Calculated properties

Formula, Symmetry, Case, Theory, V/N [A^3/atom], experiment
tetragonal C4 Mg1 N4 Pb1 S4, I4̄, -, TM, 18.4, -
rhombohedral F6 Pb1 Zn1, R3̄, -, AM05, 14.0, volume 13.86 Å³/atom (diffraction)
orthorhombic zirconium germanate, Cmmm, -, DFT-r2SCAN, 11.1, ZrGeO4 (I41/a): volume 10.41 Å³/atom (diffraction)
TlGaPAs, R3m, -, PET-MAD-S 1.6 (machine-learned potential), 25.2, -
LuNi2B2C, I4/mmm, -, SCAN+rVV10, 10.3, -
trigonal Al1 As3 Ga7 N5, P3m1, -4.5% biaxial strain parallel to (0001), SOGGA, 13.9, -
monoclinic Hf1 O5 Y2, C2/c, -, SevenNet-0 (machine-learned potential), 14.5, -
Kr, Pm-3n, at 3 GPa, rVV10, 34.2, -
trigonal Cd3 Mg1 S3 Se1, P3m1, -, DFT-r2SCAN, 25.6, -
MgCd3Hg2Te6, P3m1, +1.2% uniaxial strain along [1-100], MACE-MPA-0 (machine-learned potential), 36.7, -
tetragonal Ga2 N4 Sc1 Y1, P4/mmm, -, DFT-r2SCAN, 11.6, -
trigonal dititanium nitride, P3̄1m, -, rMS-RPBEl, 12.4, Ti2N (I41/amd): volume 12.58 Å³/atom (diffraction)
WRh2Cu, I4/mmm, -, r2SCAN+SOC, 13.6, -
tetragonal Br1 Cl4 I1 Rb2 S1, I4mm, -, r2SCAN+D3(BJ)-ATM+SOC, 29.8, -
monoclinic Cs1 Ge2 H6 Na1, Pm, -, DFT-PBEsol, 18.4, -
YPd, Cmcm, -, DFT-HSE06, 22.4, -